Calculated properties

Formula & Space group & System & Theory & Remark & Result & measured \\
\hline
MnIrO4 & Cmmm & u: 3.0, double counting: following, bands: r2scan, kelvin: 600 & r2SCAN+DMFT at 600 K with U = 3 eV & with mostly assumed scattering & paramagnet's power factor at 600 K by DMFT 0.0 μW/(cm K²); paramagnet's electronic thermal conductivity at 600 K by DMFT 6.3 W/(m K) & - \\
rhombohedral LiSr2La3Al2Ta2O15 & R-3c & - & r²SCAN & - & net magnetic moment 0.00 μB per atom & - \\
tetragonal LiGe & P4/mmm & - & the RPA on formation and cohesion (on r2SCAN's orbitals) & - & formation energy by the RPA -0.22 eV per atom; cohesive energy by the RPA 2.86 eV per atom & - \\
Li4Au2InSn & I-42d & - & r²SCAN & - & density 8.00 g/cm³; energy above competing phases 0 meV/atom; cohesive energy 2.89 eV/atom; states at Fermi level 0.27 per eV per atom & - \\
HfTi2Nb3 & C2/m & (311) surface & GGA-PBEsol & - & work function 4.49 eV & - \\
Sc4O2S3 & P63/mmc & - & r2SCAN, from the optical spectrum & - & plasma energy of the free electrons 2.25 eV & - \\
hexagonal WRu6Ir & P-6m2 & - & time-dependent r2SCAN & - & main peak of electron energy loss by TDDFT 30.3 eV & - \\
triclinic Ca4LaBiTa2O12(11-1) surface & P1 & - & r²SCAN & - & surface energy 1.20 J/m² & - \\
LiVCl6 & R-3 & (2-1-13) surface & r2SCAN+rVV10 & perhaps lowered by a distortion & surface energy 0.31 J/m² & - \\
rhombohedral MgTe3 & R-3m & - & a learned potential, on a structure that the potential relaxed and DFT didn't & - & volume by a learned potential, on a structure that it relaxed and DFT didn't 28.68 Å³ per atom; formation energy by a learned potential, on a structure that it relaxed and DFT didn't -0.211 eV per atom; energy above rivals by a learned potential, on a structure that it relaxed and DFT didn't 355 meV per atom & - \\
trirutile-type nickel antimonate(100) surface & - & - & r2SCAN+U & - & surface energy 1.48 J/m² & - \\
BaSrLa2O4 & P4/mmm & - & r²SCAN & - & least plasma energy over polarisations 4.56 eV; ratio of the second-greatest to the greatest of the three principal plasma energies 1; share of sunlight that a flat surface absorbs 39 %; transmittance of daylight through a film 10 nm thick 85 %; plasmonic quality −ε1/ε2 at 633 nm 1.81; reflectance at 633 nm 61 % & - \\
rhombohedral Hf3CN(01-12) surface & R-3 & - & r²SCAN & - & work function 3.18 eV & - \\
tetragonal CuGaSi2P4 & I-42m & - & DD-r2SCANH with spin-orbit coupling & - & excess of the least direct gap over the band gap by DD-r2SCANH 0.17 eV & - \\
trigonal Sc2SnN & P-3m1 & - & r²SCAN & - & density 5.40 g/cm³; energy above competing phases 138 meV/atom; cohesive energy 5.31 eV/atom; states at Fermi level 0.33 per eV per atom & - \\
rhombohedral HfSnO3 & R-3 & temperature: 300 & r2SCAN+rVV10 & - & mean lattice thermal conductivity with one isotope of each element at 300 K by the Boltzmann equation in r2SCAN 10.15 W/(m K); share of the heat-carrying phonons' scattering that is by four-phonon collisions at 300 K by the Boltzmann equation in r2SCAN 6.0 %; free path beyond which half of the heat is carried at 300 K by the Boltzmann equation in r2SCAN 132.0 nm & - \\
calcite-type AlBO3 & R-3c & temperature: 300 & r²SCAN & - & lattice thermal conductivity in its best direction at 300 K by the Boltzmann equation in r2SCAN 45.21 W/(m K); mean lattice thermal conductivity with one isotope of each element at 300 K by the Boltzmann equation in r2SCAN 44.96 W/(m K); share of the heat-carrying phonons' scattering that is by four-phonon collisions at 300 K by the Boltzmann equation in r2SCAN 3.0 %; free path beyond which half of the heat is carried at 300 K by the Boltzmann equation in r2SCAN 36.4 nm; lattice thermal conductivity along a at 300 K by the Boltzmann equation in r2SCAN 45.21 W/(m K); lattice thermal conductivity along b at 300 K by the Boltzmann equation in r2SCAN 45.21 W/(m K) & - \\
orthorhombic InSBr (indium sulfide bromide) & Pmmn & (012) slab & r²SCAN & - & surface energy 0.13 J/m² & - \\
rhombohedral CsAu3(10-14) surface & R-3m & - & r2SCAN+rVV10 & - & surface energy 0.60 J/m² & - \\
Zr5Al2SiN & Cc & - & r²SCAN & - & bulk modulus 134 GPa & - \\
tetragonal Sc2In8O11 & I4/m & temperature: 900, bands: hse06, carriers: electrons, doping: 19 & r2SCAN's bands fitted to HSE06's (with spin-orbit coupling) & - & band gap of the bands used, in HSE06 with spin-orbit coupling 2.47 eV & - \\
tetragonal TiTa4Al3 & I4/mcm & - & r²SCAN & - & formation energy -0.28 eV per atom & - \\
Fe2Pd & Fd-3m & (100) surface & r²SCAN & - & work function 4.08 eV & - \\
Y3ScO6 & Ia-3 & - & r²SCAN & - & shear modulus 69 GPa; Young's modulus 181 GPa & - \\
cubic Tl2WO3(TeO3) & P213 & - & r²SCAN & - & density 8.20 g/cm³; energy above competing phases 46 meV/atom; cohesive energy 4.66 eV/atom & - \\
cubic potassium hexafluorosilicate & Fm-3m & - & r²SCAN & - & bulk modulus 25 GPa & - \\
cubic Mg3HgSe4 & P-43m & - & AMSET without the carriers' screening of phonons (r2SCAN's bands fitted to HSE06's, with spin-orbit coupling) & - & mobility of electrons at 900 K by AMSET 36 cm²/(V s); peak power factor with electrons at 900 K by AMSET 3.4 μW/(cm K²); Seebeck coefficient with 10¹⁹ electrons per cm³ at 900 K by AMSET -229 μV/K; peak figure of merit with electrons at 900 K for an assumed lattice 0.24; mobility of electrons at 900 K by AMSET along the second-best axis 36 cm²/(V s); rate at which polar phonons scatter electrons in the pure crystal at 900 K 234.5 per ps & - \\
cubic V3Cr3C & Fd-3m & - & r²SCAN & - & share of the positive part of the expansion at 300 K that modes with a negative Grüneisen parameter cancel, by r2SCAN 0.00 %; mean linear thermal expansion at 300 K in the full quasi-harmonic approximation by r2SCAN 5.9 10⁻⁶/K & - \\
tetragonal LaMg12(111) surface & I4/mmm & - & r²SCAN & - & surface energy 0.84 J/m² & - \\
hexagonal NbWS4 & P-6m2 & - & vdW-DF3-opt2 & - & volume 18.5 Å³ per atom & - \\
orthorhombic Mg6NbO8 & Pmma & gap: G0W0, wavelength: 589, thickness: 500 & r²SCAN & - & theoretical Kane energy of the transition across the least direct gap 0.00 eV & - \\
Ge2ON2 & Imm2 & - & HSE & - & volume 13.9 Å³ per atom & Ge2ON2 (Cmc21): volume 13.68 Å³/atom (diffraction) \\